{"compound": "LaI2", "system": "sheet, +1.6% biaxial strain in its plane", "method": "PW91", "density of states within about 0.2 eV of the Fermi level [states/eV per atom]": 0.451, "energy relative to the unstrained cell [meV/atom]": 5.746, "mean in-plane stress, positive in tension [N/m]": 0.941}
{"compound": "ZrMoC2", "space_group": "R-3m, no. 166", "system": "using the ZrNbC2 cell parameters", "method": "GGA-PBE", "mean distance to the nearest neighbour [Å]": 2.271, "mean distance from the Mo site to its 6 nearest neighbours [Å]": 2.247}
{"compound": "Gd2NCl3", "space_group": "Pbcn, no. 60", "method": "PBE+U", "volume [Å³ per atom]": 23.1}
{"compound": "B2 AuMg", "space_group": "Pm-3m", "system": "+3.6% uniaxial strain along [001]", "method": "GGA-PBE", "density of states within about 0.2 eV of the Fermi level [states/eV per atom]": 0.287, "mean Fermi velocity [10⁵ m/s]": 13.36, "uniaxial stress, positive in tension [GPa]": 1.455}
{"compound": "CoSnH3", "space_group": "Cmcm", "system": "-1.5% uniaxial strain along [001]", "method": "DFT-LDA", "volume [Å³ per atom]": 9.4}
{"compound": "CsAgO", "space_group": "I4/mmm, no. 139", "system": "initial structure: I4/mmm", "method": "DFT-LDA", "volume [Å³ per atom]": 25.2, "experiment": "volume 26.96 Å³/atom (diffraction)"}
{"compound": "Cd3Hg2S4Se", "space_group": "R3m, no. 160", "method": "PET-OMat-S (machine-learned potential)", "lowest optical phonon at the zone centre (negative if imaginary) [cm⁻¹]": 22.55}
{"compound": "MgZn3O4", "space_group": "Amm2, no. 38", "system": "-3% [010] uniaxial strain, lateral dimensions fixed", "method": "WC", "theoretical band gap [eV]": 1.23, "experiment": "MgZn3O4 (alloy, P63mc): band gap 3.83 eV (film, optical absorption)"}
{"compound": "ZrTiSe4", "space_group": "P-4m2, no. 115", "method": "r²SCAN", "remark": "doubtful: it includes the strain energy of another functional's geometry", "energy of formation [eV per atom]": -1.07}
{"compound": "AsNbO4", "space_group": "Pnna, no. 52", "method": "GGA-PBEsol", "energy of formation [eV per atom]": -2.06}
{"compound": "PdNiGe", "space_group": "P4/nmm, no. 129", "method": "TPSS", "remark": "doubtful: it includes the strain energy of another functional's geometry", "energy of formation [eV per atom]": -0.48}
{"compound": "RuSi2", "space_group": "Fm-3m, no. 225", "method": "GGA-PBE", "remark": "without LO-TO splitting", "top optical phonon [cm⁻¹]": 250}
{"compound": "RbKO", "space_group": "P4/nmm, no. 129", "method": "HSE", "theoretical smallest direct gap [eV]": 2.808}
{"compound": "ScCu2GaO4", "space_group": "P-3m1, no. 164", "method": "MACE-MPA-0 (machine-learned potential)", "shear modulus (Hill average) [GPa]": 45.51, "Young's modulus (Hill average) [GPa]": 122.3, "elastic constant C11 [GPa]": 184.9, "elastic constant C12 [GPa]": 76.51, "elastic constant C13 [GPa]": 89.40, "elastic constant C33 [GPa]": 347.1}
{"compound": "KTaO3", "space_group": "Pm-3m, no. 221", "method": "HSE06@PBE", "theoretical band gap [eV]": 3.90, "experiment": "band gap 3.5 eV (powder, diffuse reflectance)"}
{"compound": "VAsBr", "space_group": "Cmmm, no. 65", "method": "r²SCAN", "density of states within about 0.4 eV of the Fermi level [states/eV per atom]": 0.475, "spin polarisation near the Fermi level [%]": 10.04, "largest spin moment on one atom [μB]": 1.952}
{"compound": "LaZnSn", "space_group": "Ima2, no. 46", "method": "GGA-PBEsol", "volume [Å³ per atom]": 25.1}
{"compound": "Nb2O5", "space_group": "Pmmn, no. 59", "method": "GGA-PBEsol", "volume [Å³ per atom]": 13.9, "experiment": "Nb2O5 (C2/c): volume 11.91 Å³/atom (diffraction)"}
{"compound": "Ge3Si3N8", "space_group": "R3, no. 146", "method": "GGA-PBEsol", "lattice constant a [Å]": 9.409, "lattice constant c [Å]": 5.778, "density [g/cm³]": 4.658, "mean distance to the nearest neighbour [Å]": 1.771, "shortest distance from N to its first shell of neighbours [Å]": 1.738, "longest distance from N to its first shell of neighbours [Å]": 1.867}
{"compound": "Cu3GaN", "space_group": "Pm-3m, no. 221", "system": "under 7.5 GPa pressure", "method": "GGA-PBE", "density of states within about 0.2 eV of the Fermi level [states/eV per atom]": 0.372}
{"compound": "NiCu4", "space_group": "C2/m, no. 12", "method": "DFT-LDA", "density of states within about 0.2 eV of the Fermi level [states/eV per atom]": 0.429}
{"compound": "Ga2NAs", "space_group": "P3m1", "system": "-1% biaxial strain in the (10-10) plane", "method": "SCAN", "density of states within about 0.2 eV of the Fermi level [states/eV per atom]": 0.128}
{"compound": "ZrO2", "space_group": "P4_2/nmc, no. 137", "system": "under uniaxial strain of -1.5% in the [001] direction", "method": "GGA-PBEsol", "theoretical band gap [eV]": 3.82, "experiment": "unstrained ZrO2 (tetragonal, P42/nmc): band gap 5.8 eV"}
{"compound": "In2TeSe", "space_group": "R3m, no. 160", "method": "PET-OMAD-S+D3(BJ) (machine-learned potential)", "elastic constant C44 [GPa]": 12.39}